crystal & space group & case & observed & functional & remark & result \\
\hline
BC8 silicon & - & +3% uniaxial strain along [110], other dimensions held & unstrained Si (BC8, Ia-3): band gap 0.03 eV (direct) & GFN1-xTB (tight binding) & - & calculated energy band gap 0.00 eV \\
Au$_{4}$Cd$_{3}$Ti$_{2}$ & P$\bar{3}$m1, trigonal & - & - & HSE06 & - & DOS near E$_{F}$ (about ±0.2 eV) 0.451 states/eV per atom \\
Al5P3As2 & C2 & - & - & r²SCAN+D3(BJ) & doubtful & effective mass of electrons 0.32 m0 \\
GeSe$_{3}$Zn & R$\bar{3}$, rhombohedral & - & - & MACE-MPA-0 (machine-learned potential) & - & formation enthalpy -0.26 eV/atom \\
Al$_{2}$AsGa$_{4}$Sb$_{5}$ & C2, monoclinic & - & - & PBEsol & - & effective mass of electrons 0.03 m0 \\
Ba4RhAg3 & R-3m & - & - & vdW-DF-C09 & - & average volume per atom 29.6 Å³/atom \\
tetragonal zinc phosphide & - & - & band gap 1.5 eV & HSE06 & - & calculated energy band gap 1.16 eV \\
Ag$_{2}$BaSe$_{4}$Sn & I$\bar{4}$2m, tetragonal & - & Ag2BaSe4Sn (orthorhombic, I222): density 5.941 g/cm³ (calculated from X-ray cell) & r²SCAN & - & lattice parameter along the a axis 7.292 Å; cell length c 8.529 Å; crystallographic density D$_{x}$ 5.769 g/cm3; ⟨d$_{NN}$⟩ 2.689 Å \\
LaInS2 & R-3m & at 1 GPa & - & r²SCANh & - & calculated smallest valence-to-conduction band gap at the same k-point 2.726 eV \\
In3AlP2Bi2 & P1 & - & - & SevenNet-0 (machine-learned potential) & - & G$_{VRH}$ 12.00 GPa; VRH-averaged elastic modulus E 32.74 GPa; isotropic Poisson ratio (VRH) 0.364; longitudinal wave velocity of the polycrystalline aggregate 3.135 km s⁻¹; v$_{t}$ (polycrystal) 1.448 km s⁻¹; Debye temperature from elastic constants 154.8 K \\
Pb$_{2}$Se$_{7}$Sn$_{6}$Te & I4/mmm, tetragonal & - & - & r²SCAN & - & average volume per atom 28.6 Å³/atom \\
Ga$_{5}$N$_{4}$P & I$\bar{4}$m2, tetragonal & - & - & MACE-MPA-0 (machine-learned potential) & - & bulk modulus K 111 GPa \\
monoclinic cobalt monogermanide & - & - & - & PBEsol & - & formation enthalpy -0.29 eV/atom \\
C10H10Cl4N2Pt & C2/m & - & - & rVV10 & - & minimum optical phonon frequency ω$_{min}$ at the Γ point (imaginary modes negative) 40.93 1/cm \\
Ge2SiN4 & I-42d & - & - & PBEsol+D3(BJ) & - & calculated energy band gap 2.75 eV \\
Cd2Mg5S7 & R3m & - & - & PBEsol & - & average volume per atom 23.2 Å³/atom \\
As$_{2}$LaMg$_{2}$ & P$\bar{3}$m1, trigonal & - & - & mBEEF & - & average volume per atom 23.8 Å³/atom \\
Sc2CI2 & P-3m1 & - & - & LDA & - & calculated energy band gap 0.00 eV \\
CIN & Pmmn, orthorhombic & - & - & HSE06+BSE & - & binding energy of the first direct exciton 1.388 eV; index of refraction n at a wavelength of 589 nm accounting for electron-hole attraction 2.017 \\
CdCu$_{2}$Se$_{2}$SiTe$_{2}$ & Fmm2, orthorhombic & - & - & TM & doubtful: it includes the strain energy of another functional's geometry & formation enthalpy -0.17 eV/atom \\
AgAl$_{6}$Co$_{2}$Cu & P3m1, trigonal & at 6 GPa & - & PBEsol & - & DOS near E$_{F}$ (about ±0.2 eV) 0.358 states/eV per atom \\
CsCl-type uranium arsenide & - & - & - & PBEsol & - & Debye temperature from elastic constants 193.5 K \\
Mg2BiSbN4 & Pmn21 & - & - & GW (G₀W₀@PBEsol) & - & calculated smallest valence-to-conduction band gap at the same k-point 2.481 eV \\
Pt4Ni & I4/mmm & - & - & HSE06 & doubtful & spin polarisation of the electronic states near the Fermi level -53.98 % \\
cubic NbO$_{3}$Sr & - & -0.8% biaxial strain in the (111) plane & - & r²SCAN & - & DOS near E$_{F}$ (about ±0.2 eV) 0.238 states/eV per atom; strain energy per atom 1.553 meV atom⁻¹; direction-averaged in-plane stress σ$_{ip}$ (positive for tension) -2.193 GPa \\
Al2MoO6 & P-31m & - & - & TASK & - & calculated smallest valence-to-conduction band gap at the same k-point 2.774 eV \\
SSe$_{3}$Si$_{2}$ & Cm, monoclinic & - & - & HSE06+D3 & - & average volume per atom 29.1 Å³/atom \\
C6H4BClF3NO2 & C2/c & - & volume 12.17 Å³/atom (120 K, diffraction) & HSE06+D3 & - & average volume per atom 12.1 Å³/atom \\
AuBiPb & Fddd, orthorhombic & - & - & MACE-MPA-0 (machine-learned potential) & - & formation enthalpy -0.05 eV/atom \\
Cd$_{2}$SSn$_{2}$Te$_{3}$ & P4mm, tetragonal & on the lattice of Pb2Sn2STe3 & - & r²SCAN & - & DOS near E$_{F}$ (about ±0.2 eV) 0.188 states/eV per atom \\
Nb$_{5}$Pt & C2/m, monoclinic & - & - & PET-OMat-S (machine-learned potential) & - & formation enthalpy -0.23 eV/atom \\
Bi$_{2}$Zn & P$\bar{3}$m1, trigonal & +1.8% shear strain between [1-100] and [0001] & - & HSE06 & doubtful: the cells may differ in a second way, such as a distortion that only some of them made, so their differences needn't come from the stated change & DOS near E$_{F}$ (about ±0.2 eV) 0.308 states/eV per atom \\